First-principles data

- ordered Ba$_{0.5}$Ca$_{0.5}$Ge$_{2}$Se$_{5}$ (P1): r2SCAN volume 28.1 Å³/atom
- copper selenite (P$\bar{1}$), pressurized to 2 GPa: r2SCAN+D4 (remark: not the ground state) volume 12.9 Å³/atom; vs expt.: CuSeO3 (P21/c) at ambient pressure: volume 13.36 Å³/atom (diffraction)
- ordered Mg$_{0.25}$Zn$_{0.75}$Se$_{0.75}$Te$_{0.25}$ (Amm2), +1.5% equibiaxial strain in (001): LDA volume 24.5 Å³/atom
- InAlSe$_{2}$Te (Cm), +1.6% equibiaxial strain in (001): r2SCAN+rVV10 volume 26.7 Å³/atom
- Sc3AlO (Pmmm): PBEsol volume 16.7 Å³/atom
- BaSr$_{2}$S$_{3}$ (Immm): SevenNet-l3i5 (machine-learned potential) volume 31.6 Å³/atom
- AsSeCl (P3m1), -1.5% equibiaxial strain in (0001): vdW-DF-C09 volume 22.8 Å³/atom
- WZrSi$_{2}$ (P2$_{1}$/m): PET-OMat-S (machine-learned potential) volume 15.8 Å³/atom
- Pb$_{8}$Si$_{7}$C (R3m): PBEsol volume 28.1 Å³/atom
- aluminum (Fm$\bar{3}$m), uniaxial strain ε = -2.4% along [111]: PBEsol+D3 (remark: doubtful: the k-mesh, or the interpolation on it, may be too coarse) volume 15.7 Å³/atom; vs expt.: unstrained Al (Fm-3m): volume 16.41 Å³/atom (diffraction)
- MnTe$_{5}$ (P2/m): r2SCAN volume 31.7 Å³/atom
- ordered Si$_{0.1}$Ge$_{0.9}$ (I$\bar{4}$m2): PET-OMAD-S (machine-learned potential) volume 22.5 Å³/atom